DFT results

Q: What does hybrid DFT (HSE06) give for InTe [R3m]?
A: The calculated band gap is 0.8 eV.
As measured, InTe (I4/mcm) has a band gap of 0.22 eV (polycrystal, optical absorption).

Q: What does PW91 give for a neutral Sc-site vacancy (V_Sc) in CsScCl₃ [P6₃/mmc, #194] (supercell of 30 atoms) (remark: doubtful: the average over energy may be far from the value at the Fermi level itself, and can even change the other way)?
A: The density of states within about 0.4 eV of the Fermi level is 0.172 states/eV per atom.

Task: estimate the DFT (PBE) result for the (0001) facet of hcp copper (thickness t = 8.3 Å).
Answer: work function 4.7 eV
Experiment gives Cu (Fm-3m) a work function of 4.6 eV (approximate value).

Q: What does PBE+D3(BJ) give for a 2D slab of gamma-indium monoselenide [R3m, #160] (3-layer stack)?
A: The ionization potential is 5.5 eV.

Task: estimate the HSE06@PBE result for the (11-20) facet of wurtzite aluminum arsenide (thickness t = 10.0 Å).
Answer: calculated smallest direct gap 2.416 eV
In the lab, bulk AlAs (phase not stated) shows a smallest direct gap of 3.05 eV (4 K).

Task: estimate the PET-MAD-S 1.6 (machine-learned potential) result for RuIrZnSn [P4mm, #99].
Answer: shear modulus (Hill average) 87.79 GPa, Young's modulus (Hill average) 228.5 GPa, elastic constant C11 296.8 GPa, elastic constant C12 140.0 GPa, elastic constant C13 134.5 GPa and elastic constant C33 314.2 GPa

Q: What does DFT (PBEsol) give for the (1 0 0) facet of Li₂Au₅ [C2/m, #12] (thickness t = 4.7 Å)?
A: The density of states within about 0.2 eV of the Fermi level is 0.225 states/eV per atom.

Q: What does DFT (r2SCAN) give for the (111) surface of C [Fd-3m] (12.4 Å film, hydrogen-capped)?
A: The calculated smallest direct gap is 3.105 eV.
Experiment gives bulk C (diamond, Fd-3m) a smallest direct gap of 7.3 eV.

Task: estimate the DFT (r2SCAN) result for half-Heusler ScPdSb.
Answer: Poisson's ratio (Hill average) 0.298, longitudinal speed of sound in a polycrystal 4.977 km/s, transverse speed of sound in a polycrystal 2.669 km/s and elastic Debye temperature 320.3 K

Task: estimate the DFT (PBEsol) result for the (11-20) facet of SrAl₂Si₂ [P-3m1, #164] (thickness t = 4.2 Å).
Answer: ionization potential 4.1 eV

Q: What does PBE+D3(BJ) give for a 2D slab of gallium(II) sulfide (GaS) [P6₃mc, #186] (3-layer stack)?
A: The electron effective mass is 0.48 m_e.

Q: What does DFT (PBEsol) give for a neutral S-on-Cd antisite in CdHgSTe [P3m1] (36-atom cell) (remark: doubtful: the moment doesn't fit the electron count, so bands are partly filled on this k-mesh)?
A: The calculated gap between filled and empty levels is 0.000 eV.

Q: What does DFT (PBEsol) give for the (1 1 0) facet of fcc iridium (thickness t = 8.1 Å)?
A: The work function is 5.1 eV.
In the lab, it shows a work function of 5.42 eV (single crystal, (110) face, recommended value from a review of measurements).

Task: estimate the DFT (PBE) result for N substituting for O (site 2 of 2) in SiO2 [P6322] (1 in 24).
Answer: substitution energy 5.4 eV

Task: estimate the DFT (r2SCAN) result for a neutral Sb-site vacancy (V_Sb) in half-Heusler TaCoSb (24 atoms per supercell, pure elements as reference) (remark: doubtful: it includes the strain energy of another functional's geometry).
Answer: formation energy 0.9 eV

Task: estimate the SevenNet-l3i5 (machine-learned potential) result for Ti₂GeO₆ [C222, #21].
Answer: volume 19 Å³/atom